Calculated properties

At the GGA-PBEsol level, ordered TiMo0.5W0.5Ag3Al3 (Fmmm) (+2.4% [010] uniaxial strain) shows a lattice constant a of 8.089 angstrom, a b-axis lattice constant of 8.408 angstrom, a c of 15.06 angstrom, a density of 7.680 g/cm^3, a mean NN distance of 2.729 angstrom and a d_min(Al–first shell) of 2.683 angstrom.
According to r²SCAN+rVV10+SOC, HfTaSe4 (P-3m1) has a formation energy per atom of -1.19 eV/atom.
At the GGA-PBEsol level, LuZrNO2 (Imma) shows a theoretical E_g of 0.54 eV.
At the r²SCAN level, Ag2CuRu2 (I4/mmm) shows a volume of 14.7 A^3/atom.
At the vdW-DF level, RuO4 (ruthenium(VIII) oxide) (C2/c) (-3% (100) biaxial strain) shows a conduction-band effective mass of 2.36 m₀.
According to SCAN, Ge4P5N3 (R3) has a density of electronic states g(E) within roughly 0.4 eV on either side of the Fermi level of 0.179 states/eV per atom.
At the PET-OMAD-S (machine-learned potential) level, Nb3Ru2Mo2 (R-3m) shows a single-crystal elastic constant C44 of 74.73 GPa, a polycrystalline Poisson's ratio ν (Hill average) of 0.351, a polycrystalline longitudinal elastic wave velocity v_l of 5.656 km/s, a speed of sound (shear waves, polycrystal) of 2.711 km/s and an elastic Debye temperature θ_D of 363.2 K.
According to r²SCAN, TiMo5Ge2 (P-4m2) has a volume of 15.1 A^3/atom.
At the OFR2 level, Pt4HgCu5 (P4/mmm) shows a theoretical E_g of 0.00 eV.
At the MACE-MPA-0 (machine-learned potential) level, D022 tantalum trialuminide shows a single-crystal elastic constant C44 of 133.3 GPa, a polycrystalline Poisson's ratio ν (Hill average) of 0.211, a polycrystalline longitudinal elastic wave velocity v_l of 6.649 km/s, a speed of sound (shear waves, polycrystal) of 4.024 km/s and an elastic Debye temperature θ_D of 533.6 K.
In the lab, FeNi (P4/mmm) shows a volume of 11.49 Å³/atom (diffraction). According to EAM (force field), FeNi (R-3m) has a volume of 11.2 A^3/atom.
According to WC, KBiSTe (Cm) (remark: doubtful: a label or description may not fit the structure that was computed) has a theoretical E_g of 0.62 eV.
According to GGA-PBEsol, CrC (chromium monocarbide) (Fm-3m) (-1% (001) biaxial strain) (remark: doubtful) has a magnetization M of 0.28 μB/atom.
At the r²SCAN level, Sc2Au2Ag3 (C2/m) shows a volume of 18.2 A^3/atom.
At the PET-OMAD-S (machine-learned potential) level, Mg3RuPd2Sn3 (P-62m) (remark: without LO-TO splitting) shows a highest Γ-point phonon frequency of 260 1/cm.
According to MS-PBEl, Cu7Cd (Fm-3m) (-0.75% [001] uniaxial strain) has a theoretical E_g of 0.00 eV.
At the OFR2 level, ZrCo3B2 (P6/mmm) shows a density of electronic states g(E) within roughly 0.2 eV on either side of the Fermi level of 0.526 states/eV per atom.
At the GGA-PBEsol level, In3BN2P2 (P3m1) shows a volume of 16.7 A^3/atom.
At the GGA-PBEsol level, HfFe5 (F-43m) (+1% (001) biaxial strain) shows a theoretical E_g of 0.00 eV.
At the GGA-PBEsol level, Mo2Co3Pt2Ni (I-4m2) shows a magnetization M of 0.04 μB/atom.
According to GGA-PBEsol, B20 cobalt monosilicide (+2% [111] uniaxial strain) has a volume of 10.6 A^3/atom.
According to BEEF-vdW, 4Ha-tantalum(IV) selenide has a density of electronic states g(E) within roughly 0.4 eV on either side of the Fermi level of 0.668 states/eV per atom.
At the PET-OMat-S (machine-learned potential) level, CaPd4In2Sn (R-3m) shows a formation energy per atom of -0.58 eV/atom.
When C20H20F6O4PS12 (P-1) at ambient pressure is measured, the volume is 12.20 Å³/atom (293 K, diffraction). According to HSE06+D3(BJ), C20H20F6O4PS12 (P-1) (at p = 1 GPa) has a volume of 11.0 A^3/atom.